Calculated properties

Calculations on orthorhombic AlBNP (Pmm2, orthorhombic) (+2.4% uniaxial strain parallel to [001]) with rSCAN yield a computed E_gap of 0.00 eV.
Calculations on VMo5 (Cmmm) with PBEsol yield a density of electronic states g(E) within roughly 0.2 eV on either side of the Fermi level of 0.533 states/eV per atom, a Drude ħω_p (rms average over x, y and z) of 7.394 eV and a directionally averaged resistivity–mean free path product of 7.363 10⁻¹⁶ Ω m².
With LDA, we obtain for tetragonal Hf3Se2 (I4/mmm, tetragonal) a bulk modulus B of 81 GPa.
With r2SCAN, we obtain for hexagonal Ti4GeC2P (P-6m2, hexagonal) a ΔHf of -1.05 eV per atom.
Calculations on tetragonal ScRhPt2 (P4/mmm, tetragonal) with revTPSS yield a density of electronic states g(E) within roughly 0.2 eV on either side of the Fermi level of 0.796 states/eV per atom and an average Fermi velocity of 4.405 10⁵ m/s.
With r2SCAN, we obtain for tetragonal CuGaCl4 (I-4, tetragonal) (biaxial ε∥ = +2%, (001) plane) an average volume per atom of 25.8 Å³ per atom. Experimentally, unstrained CuGaCl4 (P-42c) has a volume of 24.90 Å³/atom (288 K, diffraction).
Calculations on triclinic ordered Zn0.5Cd0.5N6 (P1, triclinic) with r2SCAN+D3(BJ)-ATM yield a computed direct band gap of 3.366 eV.
With HSEsol, we obtain for rhombohedral HfZrRh2As2 (R3m, rhombohedral) (using the HfZrRh2Sb2 cell parameters) a computed E_gap of 0.61 eV.
Calculations on rhombohedral VWCN (R-3m, rhombohedral) with PBEsol yield a bulk modulus B of 315 GPa.
With evGW0@r2SCAN, we obtain for trigonal ZrHfGeS6 (P3m1, trigonal) (using the ZrTiGeS6 cell parameters) a computed direct band gap of 2.157 eV.
With r2SCAN, we obtain for rhombohedral YCoF6 (R-3, rhombohedral) (using the InCoF6 cell parameters) (remark: doubtful: the run may have ended in a false, metastable or unconverged electronic or spin state) a wavenumber of the lowest-lying optical phonon at the Brillouin zone centre (negative if imaginary) of -761.1 cm⁻¹.
Calculations on monoclinic Co2CuAl2 (Cm, monoclinic) with r2SCAN yield a magnetic moment per atom of 0.58 μB per atom.
Calculations on LaRhBiO6 (P312) with r2SCAN yield an average volume per atom of 14.5 Å³ per atom.
Calculations on trigonal WHfNbO6 (P312, trigonal) with PET-OMat-S (machine-learned potential) yield an average volume per atom of 12.5 Å³ per atom.
With vdW-DF-cx, we obtain for hexagonal ScSe (P6_3/mmc, hexagonal) an average volume per atom of 19.9 Å³ per atom. In the lab, ScSe (Fm-3m) shows a volume of 20.09 Å³/atom (diffraction).
Calculations on tetragonal MgBi2O6 (P4_2/mnm, tetragonal) (biaxial ε∥ = +0.5%, (001) plane) with PET-OMat-S (machine-learned potential) yield a strain-induced change in total energy of 0.385 meV atom⁻¹ and an average in-plane stress (σxx + σyy)/2 (tensile > 0) of 0.908 GPa.
Calculations on Na2FeBr4 (Cmmm) with SevenNet-0 (machine-learned potential) yield a ΔHf of -1.17 eV per atom.
With HSE06, we obtain for 4H-SiC (P6_3mc, hexagonal) (under 5 GPa pressure) a computed E_gap of 3.18 eV. Measurements on SiC (4H, P63mc) at ambient pressure find a band gap of 3.3 eV (indirect).
Calculations on rhombohedral AgNi3AuSn (R3m, rhombohedral) with PBEsol yield a density of electronic states g(E) within roughly 0.4 eV on either side of the Fermi level of 1.116 states/eV per atom and a Γ-point frequency of the computational cell's topmost phonon branch of 319.8 cm⁻¹.
With PBEsol+D3, we obtain for tetragonal CuIn2AsTe2 (I-4m2, tetragonal) a wavenumber of the lowest-lying optical phonon at the Brillouin zone centre (negative if imaginary) of 33.49 cm⁻¹.
With LDA, we obtain for monoclinic CsRbBi2F8 (C2, monoclinic) a ΔHf of -2.65 eV per atom.
Calculations on trigonal Ni2Ga2Al (P-3m1, trigonal) (biaxial ε∥ = +0.5%, (0001) plane) with TPSS yield a density of electronic states g(E) within roughly 0.2 eV on either side of the Fermi level of 0.279 states/eV per atom.
Calculations on tetragonal CsRbCd2Bi2 (P4mm, tetragonal) (using the CsRbMg2Bi2 cell parameters) with r2SCAN yield an average nearest-neighbour interatomic distance of 3.291 Å and a mean distance d_avg of the 4 nearest atoms from the Cd site of 3.055 Å.
With v2-sregTM, we obtain for tetragonal NbPd2Al (P4/mmm, tetragonal) (under 6 GPa pressure) a density of electronic states g(E) within roughly 0.2 eV on either side of the Fermi level of 0.575 states/eV per atom and an average Fermi velocity of 4.769 10⁵ m/s.
Calculations on orthorhombic Cu2GeTe3 (Imm2, orthorhombic) (biaxial ε∥ = +1%, (010) plane) with PET-MAD-S 1.6 (machine-learned potential) yield a wavenumber of the lowest-lying optical phonon at the Brillouin zone centre (negative if imaginary) of 52.10 cm⁻¹.
With HSEsol, we obtain for tetragonal Cr2Mn3Al (P4/mmm, tetragonal) (biaxial ε∥ = +3%, (001) plane) an average volume per atom of 11.3 Å³ per atom.
Calculations on orthorhombic SiS (Cmc2_1, orthorhombic) with HSE06+D3(BJ) yield a computed direct band gap of 0.806 eV.
With HSE06, we obtain for monoclinic KNa2POS3 (Cm, monoclinic) (biaxial ε∥ = +4.5%, (001) plane) a computed direct band gap of 4.357 eV.
Calculations on triclinic CoHgC4N4Se3S (P1, triclinic) with PBEsol yield a ΔHf of 0.33 eV per atom.
With r2SCAN, we obtain for trigonal Mg3RhCu2 (P-3m1, trigonal) a density of electronic states g(E) within roughly 0.2 eV on either side of the Fermi level of 0.373 states/eV per atom, a Drude ħω_p (rms average over x, y and z) of 6.813 eV, an intraband plasma frequency ωp (E ∥ ab) of 6.750 eV, an intraband plasma energy for polarisation parallel to the c axis of 6.939 eV, a directionally averaged resistivity–mean free path product of 9.122 10⁻¹⁶ Ω m² and a ρ0λ within the basal plane of 9.249 10⁻¹⁶ Ω m².
Calculations on Y4AgZn (P4/mmm) with PBEsol yield an average volume per atom of 25.5 Å³ per atom.
Calculations on tetragonal CaCdYZn (P4mm, tetragonal) with HSE06 (remark: doubtful: it includes the strain energy of another functional's geometry) yield a ΔHf of -0.34 eV per atom.